Computed values

Ga5P2As2Sb [R3m]
functional: evGW@r2SCAN
calculated band gap: 0.90 eV

B4P2BiSb [P-4m2]
functional: r²SCAN
calculated smallest direct gap: 0.439 eV

PdScMg2 [F-43m]
functional: r²SCAN
electron-phonon coupling constant λ: 0.378
electrons' mean free path at 300 K: 4.904 nm

Ti2HfN2 [C2/m]
functional: PBEsol
density of states within about 0.4 eV of the Fermi level: 0.385 states/eV per atom

LiBa2O2Br [R-3m], on the lattice of Sr2LiO2Br
functional: r²SCAN
static dielectric constant: 8.2

SnHf2S6 [P-3m1]
functional: PBEsol
calculated band gap: 1.04 eV

Heusler TiMnCo2
functional: r2SCAN+rVV10
remark: doubtful
density of states within about 0.2 eV of the Fermi level: 0.350 states/eV per atom
mean Fermi velocity: 4.039 10⁵ m/s
spin polarisation near the Fermi level: 78.03 %
largest spin moment on one atom: 3.384 μB

CuSiO3 [Pmma], +3% uniaxial strain along [010], other dimensions held
functional: PET-OMat-S+D3(BJ) (machine-learned potential)
remark: not the ground state; without LO-TO splitting
highest zone-center phonon frequency: 955 cm⁻¹

Sr5SeS3Te [Cm]
functional: PBEsol
formation energy: -2.05 eV per atom

WMoS4 [Amm2]
functional: GFN1-xTB (tight binding)
remark: doubtful: it relaxed to a cell whose proportions differ from the given one's by over 8%
lowest optical phonon at the zone centre (negative if imaginary): 120.9 cm⁻¹

BaSeSO6 [R3], +1.6% biaxial strain in the (0001) plane
functional: rVV10
calculated smallest direct gap: 3.095 eV

PbMgSSe [P-6m2]
functional: r2SCAN+rVV10
lowest optical phonon at the zone centre (negative if imaginary): 36.42 cm⁻¹

ordered Pb2Si0.5Ge2.5 [Cm], on the lattice of Sn4SiGe5
functional: r²SCAN
remark: without LO-TO splitting
highest zone-center phonon frequency: 382 cm⁻¹

Tl2RbKO2 [Cm], -2.4% biaxial strain in the (010) plane
functional: r2SCAN+D3(BJ)
lowest optical phonon at the zone centre (negative if imaginary): 54.78 cm⁻¹
mean electronic relative permittivity: 4.703
long-wavelength refractive index (mean over directions): 2.169

Cu2BeSiS4 [I-42m], +3% biaxial strain in the (100) plane, other dimensions held
functional: HSE03
calculated smallest direct gap: 2.397 eV

chalcopyrite CuBSe2 [I-42d], +3% uniaxial strain along [110], other dimensions held
functional: r²SCAN
remark: without LO-TO splitting
highest zone-center phonon frequency: 571 cm⁻¹

Y2ZrN3 [P-3m1], at 8 GPa
functional: HSE12s
calculated band gap: 0.00 eV

BaMgPd2Zn2 [P-3m1], +1% biaxial strain in the (11-20) plane
functional: PBEsol
density of states within about 0.2 eV of the Fermi level: 0.414 states/eV per atom
energy relative to the unstrained cell: 0.976 meV/atom
mean in-plane stress, positive in tension: 0.703 GPa

Sn2As2Te5 [P-3m1]
functional: LDA
elastic constant C33: 52.51 GPa
elastic constant C44: 42.59 GPa
Poisson's ratio (Hill average): 0.231

Ca2Sb [P4/nmm]
functional: r²SCAN
volume: 31.4 Å³ per atom
experimental value: Ca2Sb (I4mm): volume 30.04 Å³/atom (diffraction)

ordered Si2.5Ge1.5C [R3m], at 8 GPa
functional: GFN1-xTB (tight binding)
volume: 16.7 Å³ per atom

AlB4P3As2 [R3m], at 6 GPa
functional: PBEsol
remark: without LO-TO splitting
highest zone-center phonon frequency: 790 cm⁻¹

BSi2P [I-42d], -1.2% uniaxial strain along [100]
functional: GLLB-SC
calculated band gap: 0.71 eV

Sn2Fe9Si [Immm]
functional: LDA
remark: doubtful: it includes the strain energy of another functional's geometry
energy of mixing from Fe3Sn and Fe3Si in the Fm-3m structure: 13.80 meV/atom